DFT results

tristrontium aluminate (Sr3Al2O6) in I4/mmm, (101) surface, 11.0 Å film
functional: r2SCAN+D4
electron affinity: 1.76 eV

Mg2HfPt3 in P-3m1, (10-10) surface, 7.9 Å film
functional: rev-vdW-DF2
density of states within about 0.2 eV of the Fermi energy: 0.459 states/eV per atom

CdZnSiO4 in P2/m
functional: DFT (r2SCAN)
volume: 10.0 Å³ per atom

NbWMo2 in P4/mmm, neutral Mo-on-W antisite, 32-atom cell, from the pure elements
functional: PET-OMAD-S (machine-learned potential)
formation energy: 0.04 eV

NbCo3C4 in Pm-3m
functional: RPA@PBEsol
remark: doubtful: it includes the strain energy of another functional's geometry
E_form: 0.57 eV per atom

LaYO4(010) surface in Cm, 5.9 Å film
functional: MACE-MPA-0 (machine-learned potential)
surface energy: 1.07 J m-2

Hf4GeSi in P4/mcc, (101) surface, 8.1 Å film
functional: DFT (r2SCAN)
average distance from each atom to its closest neighbor: 2.733 Å
distance between the top and bottom atomic planes of the slab: 6.620 Å
shortest interatomic distance d_min: 2.576 Å

VSb2Se4 in P-1, molybdenum on the vanadium site (site 1 of 2), 1 in 4
functional: r2SCAN+rVV10
remark: doubtful: it includes the strain energy of another functional's geometry
substitution energy: 2.31 eV

Fr5RbH2Cl4 in Cm, middle pair
functional: DFT (r2SCAN)
remark: doubtful: the reference from which the result counts may be unsound
pair interaction energy (negative = attractive): -0.070 eV

Ba2Se3 in Cmc2_1
functional: hybrid DFT (HSE06)
a: 8.585 Å
cell parameter along the b axis: 9.188 Å
lattice constant c: 8.471 Å

Cs2SnBr4I2(100) surface in I4/mmm, 11.9 Å film
functional: DFT (LDA)
computed bandgap: 1.03 eV
experiment: Cs2SnBr4I2 (alloy, Fm-3m): optical gap = 1.63 eV (film, UV-vis-NIR absorption edge)

L12 TiPt3 in Pm-3m
functional: r2SCAN-L
density of states within about 0.4 eV of the Fermi energy: 0.733 states/eV per atom

AmOBr, sheet
functional: DFT-PBEsol
a: 3.857 Å
thickness excluding van der Waals radii: 5.652 Å

Mg11AuZn2Ga2 in P1, middle pair
functional: DFT-PBEsol
remark: doubtful: the cell, or its vacuum, may be too small for this result
pair interaction energy (negative = attractive): -0.154 eV

ordered ZnS0.8Se0.2(100) surface in I-4m2, 7.7 Å film
functional: hybrid DFT (HSE06)
IP: 6.55 eV

UFe4Sn2(100) surface in P4_2/mnm, 10.6 Å film
functional: DFT (LDA)
remark: doubtful: it includes the strain energy of another functional's geometry
surface energy: 1.02 J m-2

ZrCu2Ga in Fm-3m, aluminum on the gallium site, 1 in 8
functional: DFT-PBEsol
density of states within about 0.4 eV of the Fermi energy: 0.301 states/eV per atom

Mg3CdZn4S8 in Cm, neutral Cu interstitial, 32-atom cell
functional: DFT (r2SCAN)
remark: doubtful: the moment doesn't fit the electron count, so bands are partly filled on this k-mesh
total spin magnetic moment of the cell: 0.778 μ_B
maximum atom-resolved spin moment: 0.129 μ_B

SrCa5O6(010) surface in C2/m, 10.3 Å film
functional: hybrid DFT (HSE06)
computed minimum direct band gap: 3.327 eV

Ba2Ca2Cd2AsPBi2 in Cm
functional: PBEsol+D3(BJ)
computed bandgap: 0.24 eV

CaCu2Al2 in P4/nmm, neutral vacancy on the aluminum sublattice (5-fold site), 30-atom cell, from the pure elements
functional: DFT (r2SCAN)
formation energy: 1.29 eV

ZrRuIrAl in F-43m
functional: v2-sregTM
computed widest gap in the density of states around EF: 0.201 eV
computed E_gap (HOMO-LUMO): 0.201 eV

SnSi5Ge6 in P2, neutral Si interstitial, 24-atom cell, from the pure elements
functional: PET-OMat-S (machine-learned potential)
formation energy: 3.26 eV

SrSn2Se3 in Pmc21
functional: hybrid DFT (HSE06)
E_form: -0.94 eV per atom

Ni3Si4(11-20) surface in R-3m, 3.6 Å film
functional: DFT-PBEsol
surface energy: 1.78 J m-2

nickel germanide (NiGe) in P4/nmm, (001) surface, 14.4 Å film
functional: DFT-PBEsol
electron work function: 4.64 eV

CaScPt2Al(100) surface in I-4m2, 8.3 Å film
functional: hybrid DFT (HSE06)
computed bandgap: 0.00 eV

YCuS2 in P3m1
functional: SevenNet-l3i5+D3(BJ) (machine-learned potential)
bulk elastic modulus: 85 GPa

L12-ordered Fe3Pt, silicon on the platinum site, 1 in 8
functional: DFT (r2SCAN)
remark: doubtful
total spin magnetic moment of the cell: 72.28 μ_B

InSb3SeTe5 in R3m, mercury on the indium site, 1 in 4
functional: HSE06+D3(BJ)
density of states within about 0.4 eV of the Fermi energy: 0.186 states/eV per atom

Y6RuRh5(010) surface in Cmmm, 14.3 Å film
functional: DFT-PBEsol
surface energy: 1.47 J m-2

CoMg4Zn4 in P-6
functional: DFT (r2SCAN)
remark: doubtful: the cell and its end members may not have kept one structure
enthalpy of mixing ΔH_mix from the P-62m end members CoZn8 and CoMg8: -7.350 meV/atom